Task: estimate the revM06 result for SrSc2O4 (strontium scandate) (space group Fd-3m, No. 227) (lattice parameters set to CaSc2O4 values).
Answer: computed band gap 7.43 eV

Q: What does r²SCAN give for MoW2C3 (space group Cm, No. 8)?
A: The computed band gap is 0.00 eV.

Task: estimate the GW (G0W0@PBE) result for NaH (sodium hydride) (space group Fm-3m, No. 225).
Answer: computed band gap 6.11 eV

Q: What does HSE06 give for Al2B6N5P3 (space group P3m1)?
A: The computed band gap is 0.85 eV.

Q: What does TM give for Al4NPAs2 (space group P-42m, No. 111) ((001) in-plane biaxial strain of -1%)?
A: The computed band gap is 0.00 eV.

Q: What does HSE12s give for ScTi3 (space group Cmcm)?
A: The computed band gap is 0.00 eV.

Q: What does r²SCAN give for LaTaO4 (space group P2/c)?
A: The computed band gap is 4.40 eV.

Q: What does SOGGA give for Ga2Zr (space group P6/mmm, No. 191) (+3% shear, axes [0001] and [11-20])?
A: The computed band gap is 0.00 eV.

Task: estimate the GW (G0W0@HSE06) result for Li3AsSe3S (space group Cm).
Answer: computed band gap 3.49 eV

Q: What does RS-DDH give for YKFr2I6 (space group Fm-3m, No. 225) (lattice parameters set to Fr2KYBr6 values)?
A: The computed band gap is 4.95 eV.

Q: What does HSEsol give for Au2ThRb2Se4 (space group C2/m, No. 12)?
A: The computed band gap is 1.58 eV.

Task: estimate the HSE06 result for AlKSi (space group P-6m2, No. 187).
Answer: computed band gap 0.61 eV

Task: estimate the PBEsol+D3(BJ) result for orthorhombic tricopper germanide ((001) in-plane biaxial strain of -1.5%).
Answer: computed band gap 0.00 eV

Q: What does AM05 give for Hg3PbTe4 (space group P-43m, No. 215) (remark: doubtful: the gap is so narrow that the bands may be crossed or inverted)?
A: The computed band gap is 0.03 eV.

Task: estimate the PBEsol result for Ruddlesden-Popper ZrBa2O4 ((001) in-plane biaxial strain of -3%).
Answer: computed band gap 3.29 eV

Task: estimate the SOGGA11-X result for BiBaLi (space group P6_3/mmc, No. 194).
Answer: computed band gap 2.37 eV

Task: estimate the RS-DDH result for Ca2SnO4 (dicalcium stannate) (space group Pnma, No. 62).
Answer: computed band gap 5.31 eV
Experiment gives Ca2SnO4 (Pbam) a band gap of 5.05 eV.

Q: What does HSE06 give for GaInSSe2 (space group Cc, No. 9)?
A: The computed band gap is 2.09 eV.

Q: What does PBEsol give for Mg4Se3O (space group P-43m, No. 215) (lattice parameters set to Mg4Te3O values)?
A: The computed band gap is 0.61 eV.

Q: What does HISS give for RuLaSi3 (space group Fmm2, No. 42)?
A: The computed band gap is 0.00 eV.
Measurements on RuLaSi3 (I4mm) find a band gap of 0 eV (a metal, no gap).

Q: What does HSE06 give for tetragonal LaVO4 (space group I41/amd)?
A: The computed band gap is 4.51 eV.
Experimentally, LaVO4 (P21/c) has an optical gap of 3.4 eV (roughly, from a Tauc plot that assumes an indirect gap, at room temperature, by diffuse reflectance, on a polycrystal).

Q: What does LDA give for SrCaAuSb (space group F-43m)?
A: The computed band gap is 0.35 eV.

Task: estimate the r²SCAN result for Mg4Cd2S3Se3 (space group P3m1, No. 156).
Answer: computed band gap 2.08 eV

Task: estimate the PBEsol result for Y2S3 (space group C2/c) (on the lattice of Sc2S3).
Answer: computed band gap 0.63 eV
When unstrained Y2S3 (monoclinic, P21/m) is measured, the band gap is 2.58 eV.

Q: What does DSH give for Sc2SbAsO6 (space group R3m) (+1.6% biaxial strain in the (10-10) plane, other dimensions held)?
A: The computed band gap is 6.25 eV.

Q: What does rSCAN give for Al3Ag2Ta (space group P4mm, No. 99)?
A: The computed band gap is 0.00 eV.

Task: estimate the PBEsol result for ZnCd3Te4 (space group Amm2, No. 38) (uniaxial [100] strain of -3%).
Answer: computed band gap 0.55 eV

Task: estimate the PBEsol result for Pb3SO4I2 (space group Amm2, No. 38).
Answer: computed band gap 1.24 eV

Q: What does SCC-DFTB (tight binding) give for diamond (carbon) ((110) in-plane biaxial strain of +2.4%)?
A: The computed band gap is 6.05 eV.
In experiments on unstrained C (diamond, Fd-3m), the band gap is 5.5 eV (298 K).

Task: estimate the AM05 result for alpha-Cr2Ti (uniaxial [111] strain of +1%).
Answer: computed band gap 0.00 eV

Task: estimate the DD-r2SCANH result for Cs2OsO2F4 (space group C2/m) (+1.2% uniaxial strain along [001]).
Answer: computed band gap 5.64 eV

Task: estimate the r²SCAN result for Al2PAs (space group P-4m2) (+2.4% uniaxial strain along [001]).
Answer: computed band gap 1.48 eV